First-principles data

DFT (PBE) run on Fe3Ni5Zn2 (space group #123), (001) biaxial strain, ε = +0.75% finished: ε_⊥ (normal to the (001) plane) = -0.888 %
PBE0@PBE run on SnSSe (space group #12), +1% uniaxial strain parallel to [010] finished: theoretical minimum direct band gap = 2.276 eV
rVV10 run on WMoTe4 (space group #6), +4.5% shear, axes [010] and [001] finished: mean nearest-neighbor separation = 2.779 Å, minimum first-shell coordination distance d_min of Mo = 2.736 Å, largest Mo–ligand distance in the first coordination shell = 2.909 Å
DFT (PBE) run on ZrSi2N4 (space group #6), -3.6% uniaxial strain parallel to [010] finished: largest Zr–ligand distance in the first coordination shell = 2.127 Å, average transverse strain = 0.659 %
DFT (PBE) run on MoSn2 (space group #180) finished: theoretical E_gap = 0.22 eV
DFT (PBEsol) run on PtCuAl (space group F-43m) finished: N(E) within ~0.2 eV of E_F = 0.407 states/eV per atom, mean Fermi speed = 8.968 10⁵ m/s
DFT (PBEsol) run on PbCdSSe (space group R3m) finished: mean atomic volume = 23.7 A^3/atom
DFT (PBEsol) run on Li2Mn2CoO8 (space group #12), (001) biaxial strain, ε = +1% (remark: doubtful) finished: net magnetic moment μ = 0.23 μ_B/atom
hybrid DFT (HSE06) run on MgNiFe4O8 (space group R3m), -2.4% biaxial strain in the (0001) plane (remark: not the ground state) finished: theoretical E_gap = 2.31 eV; vs measured: MgNiFe4O8 (alloy, Fd-3m): band gap 1.85 eV (nanostructure, diffuse reflectance)
PET-MAD-S 1.6 (machine-learned potential) run on RbAlPBr (space group Cc) finished: mean atomic volume = 32.2 A^3/atom
DFT (PBEsol) run on CdZnTe2 (space group #156), -0.75% uniaxial strain parallel to [11-20] finished: lowest zone-center optical phonon frequency (negative if imaginary) = 32.24 cm⁻¹
PET-OMat-S (machine-learned potential) run on PbSnAs2 (space group #160) (remark: doubtful: it includes the strain energy of another functional's geometry) finished: formation enthalpy = 0.02 eV/atom